According to PET-MAD-S 1.6 (machine-learned potential), rhombohedral Cs2SnBr3I3 (space group R3m, #160) (+2% biaxial strain in the (11-20) plane) has a strain energy per atom of 1.593 meV/atom and a direction-averaged in-plane stress σip (positive for tension) of 0.362 GPa.
At the DFT-PBEsol level, trigonal CoNi7Si4 (space group P-3m1, #164) (at 20 GPa) shows a calculated Eg of 0.00 eV.
At the PET-OMAD-S (machine-learned potential) level, tetragonal Ru2Ir2Cu3Al7 (space group P4mm, #99) shows a ΔHf of -0.57 eV atom⁻¹.
At the DFT-PBE level, cubic perovskite LaScO3 shows a ΔHf of -3.34 eV atom⁻¹.
When SrO (Fm-3m) at ambient pressure is measured, the highest zone-centre phonon is 224 cm⁻¹. According to DFT-PBE, NaCl-type SrO (at 10 GPa) (remark: without LO-TO splitting) has a maximum zone-center phonon frequency (no LO-TO splitting) of 262 cm^-1.
As measured, unstrained SiC (P3m1) has a volume of 10.33 Å³/atom (diffraction). According to DFT-PBEsol, 21R-SiC (-2% biaxial strain in the (0001) plane) has a cell volume per atom of 10.0 Å³ per atom.
At the optB88-vdW level, cubic Au2PdAg (space group F-43m, #216) shows a calculated Eg of 0.00 eV.
According to DFT-PBE, cubic RbMo2O6 (space group Fd-3m, #227) has a magnetic moment per atom of 0.10 Bohr magnetons per atom.
According to MACE-MPA-0 (machine-learned potential), monoclinic CdZnW2O8 (space group P2, #3) (-2% biaxial strain in the (001) plane) has a cell volume per atom of 12.2 Å³ per atom.
According to GW (G₀W₀@PBE), trigonal HgZnS2 (space group P3m1, #156) has a calculated Eg of 1.09 eV.
At the DFT-PBE level, Si2CGe (space group R3m) shows a ΔHf of 0.38 eV atom⁻¹.
As measured, unstrained ZrO2 (tetragonal, P42/nmc) has a band gap of 5.8 eV. According to mBJ, tetragonal ZrO2 (-3.6% biaxial strain in the (110) plane, other dimensions held) has a calculated Eg of 4.94 eV.
According to PBE+D3, tetragonal LiAgClBr (space group P4/mmm, #123) (+1.2% biaxial strain in the (100) plane) has a frequency of the lowest Γ-point optical mode (negative values denote imaginary frequencies) of -130.8 cm^-1.
According to PBE+D3(BJ), monoclinic LaVAs2Cl2 (space group Pm, #6) has a calculated lowest direct band-gap energy E_dir of 0.659 eV.
According to DFT-PBE, ScInGa2O6 (space group Cm) (+2% biaxial strain in the (001) plane) (remark: doubtful) has a hole conductivity effective mass (directional harmonic mean) of 0.990 m_0.
At the PBE+U level, tetragonal Sr3FeMoO7 (space group I4mm, #107) shows a cell volume per atom of 13.9 Å³ per atom.
According to PBE0@PBE, trigonal Sn2SSe3 (space group P-3m1, #164) (+3% biaxial strain in the (0001) plane) has a calculated lowest direct band-gap energy E_dir of 1.438 eV.
At the DFT (r2SCAN) level, orthorhombic HgZn3S2Se2 (space group Pmm2, #25) shows a ΔHf of -0.72 eV atom⁻¹.
According to DFT-PBE, orthorhombic MnFe4Co3 (space group Cmm2, #35) (-1.5% biaxial strain in the (001) plane) has a magnetic moment per atom of 2.07 Bohr magnetons per atom.
At the PBE+D3(BJ) level, monoclinic SnSiO4 (space group P2, #3) shows a hole conductivity effective mass (directional harmonic mean) of 4.389 m_0.
According to r2SCAN+rVV10, Ba2ZrTiO6 (space group P4/mmm) has a cell volume per atom of 13.7 Å³ per atom.
According to DFT-PBE, Hf3ZrN4 (space group R-3m) (+1% biaxial strain in the (10-10) plane) has an a-axis length of 3.204 Å, a cell parameter along the c axis of 31.93 Å, a calculated density of 11.88 g cm⁻³, a mean nearest-neighbor separation of 2.262 Å, a min. Hf–1NN distance of 2.240 Å and a longest Hf bond length in the first coordination shell of 2.289 Å.
According to MACE-MPA-0 (machine-learned potential), AgAlAs2P2 (space group C2) has a bulk modulus K of 40 GPa.
According to PBE+D3(BJ), WMoS2Se2 (space group Pm) (+1.5% uniaxial strain along [100]) has a cell volume per atom of 18.7 Å³ per atom.